DFT results

[PBE0@PBE] WMo3O12 (tungsten molybdenum oxide) (Pm), ε_biax = +2.4% in the (001) plane: computed bandgap = 4.1 eV
[DFT-PBE] Li9Sn4 intermetallic (P6_3/mmc): computed bandgap = 0.0 eV
[LAK] BaSrZrSnO6 (F-43m): computed bandgap = 5.1 eV
[DFT-PBEsol] LiMnSnO4 (lithium manganese tin oxide) (Pmc2_1), antiferromagnetic order between adjacent (001) planes: computed bandgap = 0.4 eV
[DFT-PBEsol] delafossite CuRhO2 (R-3m): computed bandgap = 0.7 eV; vs measured: band gap = 1.9 eV (3-layer polytype, powder, absorption edge in diffuse reflectance)
[DFT (LDA)] W2Mo2Se7Te (Pm), ε_biax = -1.5% in the (100) plane: computed bandgap = 1.0 eV
[GW (G0W0@PBE)] MgZnO2 (P4/mmm): computed bandgap = 2.9 eV; vs measured: Mg0.5Zn0.5O (alloy): band gap = 4.5 eV (film)
[DFT-PBEsol] perovskite LaScO3, uniaxially strained by +1.5% along [100]: computed bandgap = 3.9 eV; vs measured: unstrained LaScO3 (Pnma): band gap = 6.0 eV (onset of optical conductivity)
[DFT-PBE] FeCoNi2 (I-4m2): computed bandgap = 0.0 eV
[HSE06@PBE] YAlN2 (yttrium aluminum nitride) (R3m): computed bandgap = 3.0 eV
[WC] YAl3InN5 (yttrium aluminum indium nitride) (Imm2): computed bandgap = 1.4 eV
[HSE06@PBE] KGe3P3 (Pmc21): computed bandgap = 1.6 eV
[DFT-r2SCAN] Mn2As (manganese arsenide) (P4/nmm), ferromagnetic order: computed bandgap = 0.0 eV
[DFT-r2SCAN] HfWO5 (hafnium tungsten oxide) (Pmn2_1), ε_biax = +1% in the (010) plane: computed bandgap = 0.9 eV
[PBE0@PBE] beta-Y2Si2O7 (C2/m), uniaxially strained by +1% along [010]: computed bandgap = 7.3 eV
[r2SCAN+D3(BJ)] Pt4SSe4Te3 (Cm): computed bandgap = 0.0 eV
[DFT-PBEsol] Sr2TiMnO6 (strontium titanium manganese oxide) (P4/mmm), ε_biax = +0.8% in the (001) plane (remark: not the ground state): computed bandgap = 0.0 eV
[DFT-HSE06] ZnCd3O4 (zinc cadmium oxide) (P-43m): computed bandgap = 1.2 eV; vs measured: ZnCd3O4 (alloy, Fm-3m): optical gap = 2.8 eV
[DFT-r2SCAN] HfZr2Ti3N6 (hafnium zirconium titanium nitride) (C2/m), ε_biax = -1% in the (001) plane: computed bandgap = 0.0 eV
[LDA+U] Hf3PtS8 (hafnium platinum sulfide) (P2/m): computed bandgap = 0.8 eV
[GW (G0W0@PBE)] wurtzite AlP: computed bandgap = 2.8 eV; vs measured: AlP (F-43m): band gap = 2.45 eV (300 K, indirect absorption edge)
[DFT-HSE06] HfSSe (P3m1), ε_biax = +1% in the (0001) plane: computed bandgap = 1.4 eV
[GFN1-xTB (tight binding)] GeSi5N8 (R-3m): computed bandgap = 2.1 eV
[DFT (LDA)] Sc2InN3 (scandium indium nitride) (P-3m1), ε_biax = +1% in the (10-10) plane: computed bandgap = 0.6 eV